Calculated properties

DFT (r2SCAN) run on Rh2 Ta1 Zn1 in Fm-3m finished: volume = 14.6 Å³/atom
DFT (r2SCAN) run on LaY2In in P4/mmm finished: volume = 30.5 Å³/atom
DFT (r2SCAN) run on ordered IrGe0.5Si0.5 in Pmc2_1 finished: volume = 14.9 Å³/atom
r2SCAN+rVV10 run on NaSbSe2 in Cc finished: volume = 27.2 Å³/atom
DFT (r2SCAN) run on hieratite (K2SiF6) finished: volume = 14.5 Å³/atom; vs measured: volume 14.99 Å³/atom (diffraction)
DFT (r2SCAN) run on LiCdGa in P6/mmm finished: volume = 19.0 Å³/atom
DFT (r2SCAN) run on Al5 Ga2 Mg2 Sc1 in Cmmm finished: volume = 17.5 Å³/atom
r2SCAN+rVV10 run on La1 Mg1 Pd2 in Fm-3m finished: volume = 20.9 Å³/atom